Computed values

When Sr2AsF in Cmcm is calculated with r2SCAN meta-GGA, the net magnetization is 0.00 Bohr magnetons per atom. When the cesium silver phosphide Cs3Ag3P2 in R-3m, rhombohedral is calculated with HSE06 hybrid DFT, the ΔHf is -0.36 eV atom⁻¹. When LuTaO4 in I41/amd is calculated with r2SCAN meta-GGA, the crystal density is 8.26 g cm⁻³, the decomposition energy (negative if stable) is 156 meV per atom and the cohesive energy Ec is 7.31 eV atom⁻¹. When LuTaO4 (phase not stated) is measured, the density is 9.75 g/cm³. When the lithium strontium beryllium fluoride Li2SrBeF6 in F222, orthorhombic is calculated with HSE06 hybrid DFT, the calculated Eg (direct) is 9.33 eV, the crystal density is 2.97 g cm⁻³ and the decomposition energy (negative if stable) is 105 meV per atom. We ran r2SCANh on PbThO3 in P4/nmm and found that its calculated VBM–CBM gap is 3.30 eV. We ran r2SCAN meta-GGA on the radium molybdenum antimonide RaMo3Sb3 in P63/m, hexagonal and found that its crystal density is 7.54 g cm⁻³, its decomposition energy (negative if stable) is 29 meV per atom, its cohesive energy Ec is 4.05 eV atom⁻¹ and its D(EF) is 0.76 per eV per atom. We ran DFT (HSE06) on MnO in I-4m2 (start: HSE06) and found that its Eg (HSE06 starting point for G₀W₀) is 1.74 eV. We ran DD-r2SCANH with spin-orbit coupling on Cs2TiO3 (cesium metatitanate) in Cmcm, orthorhombic and found that its difference between the lowest direct and fundamental band gaps (E_dir − Eg) in DD-r2SCANH is 0.10 eV. We ran r2SCAN meta-GGA on Pb2ZnWO6 (lead zinc tungstate) in C2, monoclinic and found that its ΔHf is -1.80 eV atom⁻¹. When B2 O5 Si1 in P21, monoclinic is calculated with DFT (PBE), the volume is 10.0 Å³/atom. We ran r2SCAN meta-GGA on the lithium gadolinium copper iodide LiGdCuI5 in P-1, triclinic (remark: the magnetic order is undecided) and found that its net magnetization is 0.88 Bohr magnetons per atom. When Co3 Se2 Te2 in C2/m, monoclinic is calculated with r2SCAN+rVV10, the ΔHf is -0.20 eV atom⁻¹. We ran HSE06+D3 on the lead lanthanum selenide PbLa2Se4 in I-42d, tetragonal and found that its net magnetization is 0.00 Bohr magnetons per atom. When B2 Cs1 O6 Ta1 in Pmn21, orthorhombic is calculated with r2SCAN+rVV10, the net magnetization is 0.00 Bohr magnetons per atom. We ran r2SCAN+rVV10 on Ag2 Br1 Cl1 in P4/mmm, tetragonal and found that its ΔHf is -0.55 eV atom⁻¹. When B1 K2 Li1 O3 in C2, monoclinic is calculated with HSE06 hybrid DFT, the net magnetization is 0.00 Bohr magnetons per atom. We ran r2SCAN meta-GGA on the copper palladium thorium oxide Cu2Pd4ThO8 in I4/mmm, tetragonal (remark: the magnetic order is undecided) and found that its net magnetization is 0.13 Bohr magnetons per atom. We ran DFT (PBE) on TbRhIn in P-62m and found that its volume is 21.6 Å³/atom. When it is measured, the volume is 21.02 Å³/atom (diffraction). We ran DFT (PBE) on Ba5AuBi2 in I4/mcm and found that its net magnetization is 0.00 Bohr magnetons per atom. We ran DFT (PBE) on VOF2 (vanadium oxydifluoride) in P3121, trigonal and found that its crystal density is 3.22 g cm⁻³, its decomposition energy (negative if stable) is -20 meV per atom and its cohesive energy Ec is 5.45 eV atom⁻¹. Experiment gives VOF2 (phase not stated) a density of 3.396 g/cm³ (293 K, pycnometry). We ran r2SCAN+U on the copper nickel oxide CuNi2O3 in C2/m, monoclinic and found that its calculated VBM–CBM gap is 1.34 eV. We ran r2SCAN meta-GGA on As8 P8 Te4 in P-1, triclinic and found that its r2SCAN electronic dielectric constant is 8.10. When LaF3 (lanthanum fluoride) in P63/m, hexagonal is calculated with HSE06 hybrid DFT, the calculated VBM–CBM gap is 9.79 eV. In experiments on LaF3 (P-3c1), the band gap is 9.7 eV. When As3 S1 Sc2 Zr2 in P4/mmm, tetragonal is calculated with r2SCAN meta-GGA, the bulk modulus B0 is 111 GPa.